Calculated properties

| crystal | space group | case | theory | remark | result | experiment |
|---|---|---|---|---|---|---|
| In2Ga2SeTe3 | Fmm2 | +2.4% biaxial strain in the (001) plane | GGA-PBE | - | lowest optical phonon at the zone centre (negative if imaginary) -41.90 cm⁻¹ | - |
| monoclinic ordered Si0.5Ge0.5 | C2/c | - | GGA-PBEsol | - | energy of formation 0.13 eV per atom | - |
| orthorhombic BaZrGe2 | Pmn2_1 | - | LDA | - | volume 23.1 Å³ per atom | - |
| w-BN | P63mc | +1% uniaxial strain along [0001] | SevenNet-l3i5 (machine-learned potential) | - | volume 6.0 Å³ per atom | unstrained BN (F-43m): volume 5.91 Å³/atom (diffraction) |
| orthorhombic Li2Ni2SnO6 | Cmce | - | r²SCAN | - | net moment 0.18 μB per atom | - |
| SnS2 | I-42d | - | LDA | - | shear modulus (Hill average) 13.53 GPa; Young's modulus (Hill average) 34.05 GPa; energy relative to the Fd-3m structure 110.6 meV/atom; Poisson's ratio (Hill average) 0.259; longitudinal speed of sound in a polycrystal 3.206 km/s | - |
| trigonal GaBNAs | P3m1 | - | LDA | - | volume 13.6 Å³ per atom | - |
| RuCo3NiSi10 | Cm | +1% uniaxial strain along [010] | PET-OMat-S (machine-learned potential) | - | volume 13.4 Å³ per atom | - |
| rhombohedral ordered Ga0.5Al1.5O3 | R3 | under biaxial strain of +1.5% in the (11-20) plane, other dimensions fixed | PET-MAD-S 1.6 (machine-learned potential) | - | energy relative to the unstrained cell 6.670 meV/atom; mean in-plane stress, positive in tension 7.792 GPa | - |
| hexagonal palladium(II) selenide | P6_3/mmc | - | GGA-PBE | - | density of states within about 0.2 eV of the Fermi level 0.465 states/eV per atom; mean Fermi velocity 4.562 10⁵ m/s; energy relative to the P42/m structure 61.31 meV/atom | - |
| trigonal Ge7C | P3m1 | - | r²SCAN | - | lattice constant a 3.826 Å; lattice constant c 12.69 Å; density 5.371 g/cm³; mean distance to the nearest neighbour 2.282 Å; shortest distance from C to its first shell of neighbours 2.014 Å; longest distance from C to its first shell of neighbours 2.283 Å | - |
| cubic perovskite BaMoO3 | Pm-3m | at 20 GPa | WC | - | density of states within about 0.2 eV of the Fermi level 0.337 states/eV per atom | - |
| cubic MnAu | Pm-3m | - | GGA-PBE | - | density of states within about 0.4 eV of the Fermi level 0.582 states/eV per atom; largest spin moment on one atom 3.925 μB | MnAu (CsCl type, tetragonally distorted at room temperature, P4/mmm): ordered moment 4.6 μB (for Mn, extrapolated to 0 K) |
| trigonal GaBP2 | P3m1 | - | WC | doubtful: the gap is so narrow that the bands may be inverted | mean electron mass 0.32 electron masses | - |
| trigonal WMoS2Te2 | P3m1 | under +2.25% shear between [1-100] and [0001] | PBE+D3(BJ) | - | mean distance to the nearest neighbour 2.541 Å; shortest distance from S to its first shell of neighbours 2.418 Å; longest distance from S to its first shell of neighbours 2.441 Å | - |
| Cs2TaNbO6 | Pmm2 | - | GGA-PBE | doubtful | mean electron mass 0.52 electron masses | - |